Calculated properties

cubic Li₃Tl (Fm3̄m, cubic)
functional: r2SCAN
average volume per atom: 18.4 Å³/atom
lab value: volume 18.55 Å³/atom (diffraction)

SrMg7Cd24Te32 (Fmm2)
functional: HSEsol
average volume per atom: 34.2 Å³/atom

Ba3Ta2O7 (I4/mmm)
functional: r2SCAN
average volume per atom: 15.0 Å³/atom

Ga4SiSb2Te (I-42m)
functional: HSE06+D3
average volume per atom: 26.3 Å³/atom

orthorhombic La₃Pd₂Cu₃ (Cmcm, orthorhombic)
functional: r2SCAN+rVV10
average volume per atom: 22.2 Å³/atom

monoclinic Nb₂VC₂ (C2/m, monoclinic)
functional: r2SCAN
average volume per atom: 12.2 Å³/atom

tetragonal Sr₈Sb₄OF₂ (I4/mmm, tetragonal)
functional: r2SCAN+rVV10
average volume per atom: 28.7 Å³/atom

trigonal Sr₂Bi₂S₅ (P3̄m1, trigonal)
functional: r2SCAN+rVV10
average volume per atom: 26.6 Å³/atom

triclinic Hg₃Cd₈WTe₁₂ (P1, triclinic)
functional: r2SCAN+rVV10
average volume per atom: 34.3 Å³/atom

tetragonal HfTi₂NbO (P4/mmm, tetragonal), no spin
functional: r2SCAN
average volume per atom: 15.4 Å³/atom

K3SbSe3 (P213)
functional: r2SCAN+rVV10
average volume per atom: 32.7 Å³/atom
lab value: volume 33.51 Å³/atom (diffraction)

Nb4W2Mo3 (I4/mmm)
functional: r2SCAN
average volume per atom: 16.6 Å³/atom

cubic Ca₃Y₂Si₃O₁₂ (Ia3̄d, cubic)
functional: r2SCAN
average volume per atom: 12.3 Å³/atom

tetragonal Cu₂MgInSe₄ (I4̄, tetragonal)
functional: r2SCAN
average volume per atom: 23.8 Å³/atom

Pr2MnN3 (Immm)
functional: r2SCAN+rVV10
average volume per atom: 14.6 Å³/atom

trigonal SrCd₂Sb₂ (P3̄m1, trigonal)
functional: r2SCAN+rVV10
average volume per atom: 30.2 Å³/atom
lab value: volume 30.04 Å³/atom (diffraction)

rhombohedral Au₂BiSb₃ (R3̄, rhombohedral)
functional: r2SCAN
average volume per atom: 26.1 Å³/atom

orthorhombic BaPd₅Sn₃ (Cmcm, orthorhombic)
functional: r2SCAN
average volume per atom: 21.7 Å³/atom

monoclinic HgIn₄Te₃ (P2₁/m, monoclinic)
functional: r2SCAN+rVV10
average volume per atom: 28.7 Å³/atom

monoclinic PbCu₁₆Si₇Se₁₆S₈ (Pm, monoclinic)
functional: r2SCANh
average volume per atom: 19.9 Å³/atom

cubic RuPb (P2₁3, cubic)
functional: r2SCAN
average volume per atom: 18.8 Å³/atom

Hf2Zr3N4 (C2/m)
functional: r2SCAN
average volume per atom: 13.2 Å³/atom

Ta3MnPt12 (Im-3m)
functional: r2SCAN
average volume per atom: 15.5 Å³/atom

orthorhombic Sr₂₃MgHf₄O₃₂ (Cmmm, orthorhombic)
functional: r2SCAN
average volume per atom: 17.1 Å³/atom

pyrochlore Sm₂Sn₂O₇
functional: r2SCAN
average volume per atom: 13.2 Å³/atom

monoclinic Ca₂TaMoO₆ (P2₁/m, monoclinic)
functional: r2SCAN+U
average volume per atom: 12.3 Å³/atom

La6BiS4 (Cmcm)
functional: r2SCAN+rVV10
average volume per atom: 28.2 Å³/atom

α-Ga₄GeO₈
functional: r2SCANh
average volume per atom: 10.8 Å³/atom
lab value: volume 10.84 Å³/atom (diffraction)

monoclinic Ca₇AlIr₁₆O₄₈ (Cm, monoclinic)
functional: r2SCAN
average volume per atom: 12.5 Å³/atom

monoclinic Zr₈O₃N (C2/m, monoclinic)
functional: r2SCAN
average volume per atom: 16.2 Å³/atom

hexagonal Sc₃Ni₂Al₄ (P6̄, hexagonal)
functional: r2SCAN
average volume per atom: 16.6 Å³/atom

cubic Lu₃Ga₅O₁₂ (Ia3̄d, cubic)
functional: r2SCAN
average volume per atom: 11.3 Å³/atom